Computed values

crystal & symmetry & system & method & result & observed \\
\hline
TlMo$_2$O$_2$Cl$_7$ & P$\bar{1}$ & Sc$_\text{Mo}$ (5-fold site), on 1 of 8 sublattice sites & LDA & total magnetic moment per cell 5 μ_B; largest atomic spin magnetic moment 0.704 μ_B & - \\
BaGe$_7$P$_{12}$ & R$\bar{3}$ & Pb$_\text{Ge}$ (6-fold site), with 7.14% lead & WC & computed maximum gap around the Fermi energy 0.808 eV; computed energy of the lowest unoccupied state relative to the highest occupied state 0.808 eV & undoped BaGe7P12 (R-3): band gap = 1.6 eV (powder, diffuse reflectance) \\